Computed values

B1 silver chloride, biaxially strained by -3% in the (110) plane by RPBE → cell volume per atom 23.7 Å³/atom; vs expt.: unstrained AgCl (Fm-3m): volume = 21.33 Å³/atom (diffraction)
ordered Hf0.5Zr0.5SeTe, 2D sheet by DFT (r2SCAN) → conduction band minimum below the vacuum level 4.88 eV
orthorhombic HfVRe in #74 by DFT (PBEsol) → density of states within about 0.2 eV of the Fermi energy 0.507 states/eV per atom
tetragonal iron(II) oxide in #119, at p = 1.5 GPa by MS2 → net spin moment 0.00 Bohr magnetons per atom
B20 cobalt monosilicide in #198, biaxially strained by -1.5% in the (001) plane by DFT (PBE) → mass density 6.771 g/cm^3, mean distance to the closest neighbouring atom 2.304 Å, d_min(Co–first shell) 2.304 Å, longest Co bond length in the first coordination shell 2.733 Å, perpendicular strain ε_⊥ along the (001) normal 1.261 %; vs expt.: unstrained CoSi (P213): density = 6.57 g/cm³
hexagonal tin diselenide in #194 by DFT (PBEsol) (remark: doubtful: it includes the strain energy of another functional's geometry) → energy relative to the 1T phase 192.0 meV atom⁻¹
trigonal tellurium, biaxially strained by -2% in the (0001) plane by PBEsol+D3(BJ) → strain energy 4.489 meV atom⁻¹, avg. in-plane stress (+ = tension) -1.206 GPa
monoclinic ordered CuIn0.75Al0.25O2 in #10 by DFT (r2SCAN) → average electron effective mass 0.51 mₑ
D019 yttrium trialuminide in #194, biaxially strained by -1.2% in the (0001) plane by DFT (PBEsol) → cell volume per atom 18.8 Å³/atom
rhombohedral PrTiO3 in #167, biaxially strained by -1% in the (0001) plane by PET-OMat-S (machine-learned potential) → strain energy 2.380 meV atom⁻¹, avg. in-plane stress (+ = tension) -3.018 GPa
trigonal ordered MoS1.5Se0.5 in #164 by DFT-LDA → average electron effective mass 0.63 mₑ
orthorhombic ordered W0.5Mo0.5N in #25, +2% [100] uniaxial strain by DFT (PBEsol) → mean magnitude of the group velocity on the Fermi surface 5.341 10⁵ m/s
tetragonal TaW2 in #139 by DFT (PBE) → θ_D from the mean sound velocity 333.7 K
MgO in F-43m by DFT (PBEsol) → ν (Hill average) 0.332, polycrystalline longitudinal sound velocity 8.095 km s⁻¹, transverse elastic wave velocity in the polycrystal 4.062 km s⁻¹, θ_D from the mean sound velocity 593.4 K; vs expt.: MgO (Fm-3m): Poisson's ratio = 0.18 (298 K), longitudinal speed of sound = 9.32 km/s (293 K); MgO (cubic, Fm-3m): Debye temperature = 950 K (single crystal); MgO (rock salt, Fm-3m): transverse speed of sound = 6.051 km/s (298 K, Hill average from single-crystal constants, ultrasonic pulse)
rhombohedral silver bismuth selenide in #166, biaxially strained by -2.4% in the (11-20) plane by DFT (PBE) → c 19.39 Å, mass density 7.989 g/cm^3, mean distance to the closest neighbouring atom 2.822 Å, d_min(Bi–first shell) 2.951 Å, longest Bi bond length in the first coordination shell 2.983 Å, perpendicular strain ε_⊥ along the (11-20) normal 2.528 %; vs expt.: unstrained AgBiSe2 (P-3m1): density = 7.95 g/cm³ (300 K, X-ray density); unstrained AgBiSe2 (R-3m): a = 4.165, c = 19.793 Å (diffraction)
tetragonal silver perrhenate in #88, biaxially strained by +2.4% in the (100) plane by PET-OMAD-S (machine-learned potential) → cell volume per atom 13.8 Å³/atom; vs expt.: unstrained AgReO4 (I41/a): volume = 14.18 Å³/atom (297 K, diffraction)
hexagonal AgNi3In2 in #187 by DFT (PBEsol) → formation energy -0.04 eV atom⁻¹
monoclinic ordered Ga0.5Al0.5P0.75As0.25 in #6, biaxially strained by +2.4% in the (100) plane by HSE06@PBE → calculated direct band gap 1.885 eV
CaNiSi2O6 in C2/c by rigid-ion Morse (force field) → cell volume per atom 11.2 Å³/atom; vs expt.: volume = 10.88 Å³/atom (diffraction)
tetragonal BaSr2Zr3O9 in #123 by DFT (r2SCAN) → formation energy -3.62 eV atom⁻¹
cubic RuSi2 in #225 by PET-OMat-S (machine-learned potential) → cell volume per atom 15.3 Å³/atom
tetragonal ordered MgS0.5Se0.5 in #123, +0.75% [110] uniaxial strain by DFT (PBEsol) (remark: without LO-TO splitting) → ω_max(Γ) 268 cm⁻¹
NaYF4 in R-3m by DFT-LDA → calculated VBM–CBM gap 6.81 eV
rhombohedral barium iodide in #166 by r2SCAN+rVV10 → cell volume per atom 50.5 Å³/atom; vs expt.: BaI2 (Pnma): volume = 42.18 Å³/atom (diffraction)